Calculated properties

Formula, Symmetry, System, Functional, Remark, Result, measured
Na3AsS4, P-421c, -1.2% biaxial strain in the (100) plane, PBE, -, c-axis length 7.123 angstrom; mass density 2.531 g/cc; mean nearest-neighbor separation 2.459 angstrom; shortest As–neighbor distance in the first coordination shell 2.202 angstrom; distance from As to its farthest first-shell neighbor 2.203 angstrom; strain perpendicular to the (100) plane 0.738 %, "unstrained Na3AsS4 (P-421c): a = 7.041, c = 7.142 Å (298 K, powder XRD)"
HfCrSb₂, P3̄m1, (0001) in-plane biaxial strain of -1%, rSCAN, -, total magnetic moment per atom 0.00 μB per atom, -
Ni2PdIn3, Cmmm, at 6 GPa, r2SCAN, -, unit-cell edge length a 5.339 angstrom; lattice constant b 9.066 angstrom; c-axis length 4.307 angstrom; mass density 9.051 g/cc; mean nearest-neighbor separation 2.616 angstrom; shortest Pd–neighbor distance in the first coordination shell 2.630 angstrom, -
KMgAs, P4/nmm, -, PBEsol+D3(BJ), -, atomic volume 24.9 Å^3/atom, -
HfWN₂, P3m1, -, r2SCAN, -, atomic volume 13.1 Å^3/atom, -
Pb2ZrHfO6, I4mm, on the lattice of Pb2ZrTiO6, PBEsol, -, mean nearest-neighbor separation 2.100 angstrom; Hf-site bond length averaged over the 6 nearest neighbours 2.035 angstrom, -
Ti₈Al₂C₃N₃, P3̄m1, constrained to the Hf₈Al₂C₃N₃ lattice, PW91, "doubtful: the average over energy may be far from the value at the Fermi level itself, and can even change the other way", density of states N(E) averaged over approximately E_F ± 0.4 eV 0.495 states/eV per atom, -
SrCaTi₂O₆, P4/mmm, -, r2SCAN, -, theoretical smallest valence-to-conduction band gap at the same k-point 2.549 eV, -
GaS, -, "sheet, +1.2% biaxial strain in its plane", HSE06@PBE, -, theoretical smallest valence-to-conduction band gap at the same k-point 2.927 eV, -
Cd₄SSe₂Te, Pm, (001) in-plane biaxial strain of -1%, r2SCAN, -, "hole conductivity effective mass (directional harmonic mean) 0.273 m_0; strain energy per atom 1.458 meV per atom; average in-plane normal stress (+ tensile, − compressive) -0.683 GPa", -
ScNbN₂O, Cmmm, "under uniaxial strain of +2% in the [010] direction, other dimensions fixed", HSEsol, -, theoretical energy band gap 2.19 eV, -
Ge₃SSeTe, P3m1, (112̄0) in-plane biaxial strain of -0.75%, HSE06@PBE, "doubtful: the k-points may have missed a band edge, or a crossing of bands", theoretical energy band gap 0.67 eV, -
HfSnTi2O8, P2, -, r2SCAN, -, electron band mass 1.36 m_0, -
MoN (molybdenum mononitride), P6₃/mmc, -, PBEsol, -, bulk modulus K 383 GPa, "MoN (P63mc): bulk modulus 360 GPa (polycrystal, ultrasonic velocities)"
fcc titanium, -, -, PET-OMat-S (machine-learned potential), -, bulk modulus K 86 GPa, "Ti (P63/mmc): bulk modulus 108 GPa (polycrystal, 293 K)"
ilmenite-type magnesium metasilicate, -, -, PBE, -, electron band mass 0.39 m_0, -
GdRuNiSi₂, I4̄m2, "under uniaxial strain of +2.25% in the [001] direction, other dimensions fixed", PBE, -, theoretical energy band gap 0.00 eV, -
Ba₂ZrTiO₆, P4/mmm, -, PBEsol, doubtful, electron band mass 0.66 m_0, -
K2TaBiO6, P4/mmm, -, r2SCAN, doubtful: it includes the strain energy of another functional's geometry, enthalpy of formation -2.07 eV atom⁻¹, -
CdF₂ (cadmium difluoride), -, atomically thin sheet, PBEsol, -, electron band mass 0.55 m_0, -
SiGe, P63/mmc, -, PBEsol, -, density of states N(E) averaged over approximately E_F ± 0.2 eV 0.370 states/eV per atom; average v_F 11.29 10⁵ m/s, -
Nb8CN7, C2/m, +1% uniaxial strain along [100], LAK, -, density of states N(E) averaged over approximately E_F ± 0.4 eV 0.261 states/eV per atom, -
InSb (indium monoantimonide), P4/nmm, -, LDA, -, atomic volume 26.1 Å^3/atom, InSb (F-43m): volume 33.98 Å³/atom (diffraction)
Sn3SeTe2, P-3m1, at 2 GPa, PBEsol, -, relative volume variation -3.664 %, -
FeNiSi₂O₆, R3̄, -, PBE, -, atomic volume 10.9 Å^3/atom, -
Y₃Sc₂In₃N₈, Cm, (010) in-plane biaxial strain of +3%, r2SCAN, -, distance from In to its farthest first-shell neighbor 2.503 angstrom; strain perpendicular to the (010) plane -1.439 %, -
TaS₂ (tantalum disulphide), -, "atomically thin sheet, both in-plane lattice constants changed by +1.2%", PBE, -, density of states N(E) averaged over approximately E_F ± 0.2 eV 0.768 states/eV per atom; strain energy per atom 4.827 meV per atom; average in-plane stress (tensile positive) 1.883 N/m, -
CuTaS₃, Pnma, (001) in-plane biaxial strain of +2%, PBEsol, -, unit-cell edge length a 9.578 angstrom; lattice constant b 3.543 angstrom; c-axis length 11.52 angstrom; mass density 5.789 g/cc; mean nearest-neighbor separation 2.279 angstrom; shortest Ta–neighbor distance in the first coordination shell 2.298 angstrom, "CuTaS3 (Pnma): a = 9.49, b = 3.53, c = 11.82 Å (diffraction, on the paper's own axes)"
Al₄TeSe₂S, P3m1, -, LDA, -, hole conductivity effective mass (directional harmonic mean) 0.302 m_0, -
GeSiC2, P3m1, +2% biaxial strain in the (0001) plane, r2SCAN, -, theoretical energy band gap 2.05 eV, -
Ru₃NiGeSi₃, Pm, -, PBEsol, -, theoretical energy band gap 0.00 eV, -
YAlO3, I4/mcm, -, LDA, -, atomic volume 9.7 Å^3/atom, YAlO3 (P63/mmc): volume 12.34 Å³/atom (diffraction)